Computed values

Crystal  Symmetry  System  Functional  Remark  Net moment [μB/atom]  observed
Ba2V3O9  P2_1  -0.5% biaxial strain in the (001) plane  HSE06 hybrid DFT  -  0.07  -
WVTe4  Amm2  -  DFT-LDA  -  0.15  -
CuCrSe2  R3m  at 5 GPa  HSE12  -  0.75  -
MgTaCo2  P4/mmm  +0.8% biaxial strain in the (001) plane  DFT (PBEsol)  -  0.11  -
MnIr8  I4/mmm  -  r2SCAN+rVV10  -  0.14  -
magnetite (Fe3O4)  -  -3% uniaxial strain along [001]  r2SCAN meta-GGA  -  2.00  unstrained Fe3O4 (magnetite, Fd-3m): saturation moment per atom = 0.586 μB (0 K)
antiperovskite Mn3PtN  -  -  DFT (PBEsol)  not the ground state  1.44  -
CeHg  Pm-3m  -  HSE06 hybrid DFT  -  0.73  -
BaCo2Sb2  I4/mmm  -  TM  -  0.36  -
BaSrCrTaO6  F-43m  -  mBJ  not the ground state  0.30  -
FeCo3Pd2  P2/m  -  optB86b-vdW  -  1.42  -
Ni2PbO4  Fd-3m  -  PBEsol+SOC  -  0.43  -
pyrochlore Lu2V2O7  -  +2.4% uniaxial strain along [110], other dimensions held  HSE06 hybrid DFT  -  0.18  Lu2V2O7 (Fd-3m): net moment = 0.176 μB/atom (at 5 K, by magnetisation measurements, on a polycrystal)
Ba2SrMnReO8  R3m  -  r2SCAN meta-GGA  -  0.31  -
L12 Pt3Ni  -  +4.5% shear strain between [110] and [001]  r2SCAN meta-GGA  doubtful  0.42  -
1T-VSe2  P-3m1  +0.8% biaxial strain in the (0001) plane  r2SCAN+D3(BJ)  -  0.36  -
TiCd2  P6/mmm  -  rSCAN  -  0.48  -
FeF4  Cmmm  -0.75% uniaxial strain along [100]  PBEsol+SOC  not the ground state  0.00  -
FeMn3Al2  P4/mmm  -  HSE06 hybrid DFT  -  2.41  -
Sr2CrWO6  I4/m  -  r2SCAN meta-GGA  -  0.20  -
Eu2BiSb2  Immm  -  AM05+U  -  2.81  -
CrS2  P-3m1  -  optB88-vdW  -  0.69  -
anti-ThCr2Si2-type Gd2BiO2  -  -1% biaxial strain in the (001) plane  DFT (PBEsol)  -  2.79  -
LaFeCo2  R-3m  -  PBEsol+SOC  -  0.96  -
VSnS2Te2  P3m1  -  r2SCAN+D3(BJ)  -  0.22  -
MnNiO2  Cmmm  at 12 GPa  DFT (PBEsol)  -  1.07  -
VMn2Al  I4/mmm  -  r2SCAN meta-GGA  doubtful  1.05  VMn2Al (L2_1 Heusler, Fm-3m): saturation moment per atom = 0.5 μB
MoWO4  P4/mmm  -  DFT (PBEsol)  -  0.65  -
RuCo2Ag  P3m1  at 6 GPa  DFT (PBEsol)  -  0.71  -
PtNi3  R-3m  +1.5% shear strain between [1-100] and [0001]  DFT (PBEsol)  -  0.58  unstrained Ni0.75Pt0.25 (alloy): saturation moment per atom = 0.44 μB
Lu2CoNi3  R-3m  -  DFT-LDA  -  0.10  -
Cu3Au-type Ni3In  -  +1% uniaxial strain along [110]  r2SCAN-L  -  0.20  -